First-principles data

[HSE06] hexagonal InPt2 (space group No. 194), at 10 GPa: mean atomic volume = 16.1 A^3/atom
[PBEsol] Ru3ZnSi2 (space group P4/mmm), at 6 GPa: calculated electronic band gap = 0.00 eV
[PBEsol] tetragonal CrPPt4Rh (space group No. 123): S-wave velocity of the polycrystalline material = 2.386 km s⁻¹, Debye temperature from elastic wave velocities = 326.9 K
[PBEsol] monoclinic Mn7Pd3 (space group No. 12), on the lattice of Pd3Ni7 (remark: doubtful): calculated electronic band gap = 0.00 eV
[r2SCAN] β-Br3CsPb, -2% uniaxial strain along [001] (remark: doubtful: the result may have an error that comes from the set-up or the analysis): CBM effective mass = 0.27 m_e
[HSE06] triclinic CrNbPt14 (space group No. 2): net magnetization = 0.15 μ_B/atom
[PBEsol+D3(BJ)] 2H-CuGaO2 (space group P63/mmc), +1% uniaxial strain along [0001] (remark: doubtful): directionally averaged hole effective mass (harmonic mean) = 3.697 m_e
[HSE06] tetragonal Fe3Ni12Pd (space group No. 123): net magnetization = 1.28 μ_B/atom
[HSE12s] rhombohedral Cu5Ir (space group No. 155), -2.25% biaxial strain in the (10-10) plane: mean atomic volume = 12.3 A^3/atom
[GLLB-SC] monoclinic AlGa2P3 (space group No. 8) (remark: doubtful): CBM effective mass = 0.30 m_e
[HSE06] tetragonal ClErO (space group No. 129): maximum site-projected spin moment = 2.951 μ_B
[r2SCAN] MnP-type IrSi (space group Pnma), +1.5% biaxial strain in the (001) plane: mean atomic volume = 14.4 A^3/atom; vs experiment: unstrained IrSi (Pnma): volume = 13.99 Å³/atom (diffraction)
[MACE-MPA-0 (machine-learned potential)] tetragonal Co4Ta (space group No. 87) (remark: doubtful: it relaxed to a cell whose proportions differ from the given one's by over 8%; without LO-TO splitting): ω_max(Γ) = 225 cm-1
[PBEsol] rhombohedral Cd2N2Ni3Y3 (space group No. 166) (remark: without LO-TO splitting): ω_max(Γ) = 545 cm-1
[PET-OMat-S (machine-learned potential)] trigonal Cd2SSnTe2 (space group No. 164): mean atomic volume = 27.2 A^3/atom
[PET-OMat-S (machine-learned potential)] tetragonal Cl5Cs2Tl (space group No. 107), +0.75% uniaxial strain along [110]: mean atomic volume = 39.7 A^3/atom; vs experiment: unstrained Cl5Cs2Tl (Pnma): volume = 32.49 Å³/atom (diffraction)
[HSE06] hexagonal Ta4V3 (space group No. 191): softest optical mode frequency at q = 0 (negative if unstable) = 105.4 cm-1
[LDA] AlBN2 (space group P3m1), +0.75% biaxial strain in the (0001) plane: mean atomic volume = 8.1 A^3/atom
[SevenNet-0 (machine-learned potential)] tetragonal Ca4O5Pb (space group No. 79): G_VRH = 49.12 GPa, E_Hill = 124.1 GPa, elastic constant C11 = 157.6 GPa, elastic constant C12 = 61.75 GPa, elastic constant C13 = 56.17 GPa, elastic constant C33 = 128.9 GPa
[r2SCAN] GdI3, sheet: conduction band minimum below the vacuum level = 4.18 eV
[HLE16] trigonal AlGePS (space group No. 156): average ε∞ = 6.080, long-wavelength index of refraction (isotropic average) = 2.466, birefringence (ne − no) = -0.629
[HSE06] Rh2AgGe (space group Pm-3m): average DOS within approximately ±0.4 eV of the Fermi level = 0.333 states/eV per atom
[rVV10] rhombohedral AgCN (space group No. 160): elastic constant C44 = -0.69 GPa
[LDA (VWN)] tetragonal CrNb2Rh (space group No. 123): average DOS within approximately ±0.2 eV of the Fermi level = 0.782 states/eV per atom, ⟨vF⟩ = 3.600 10⁵ m/s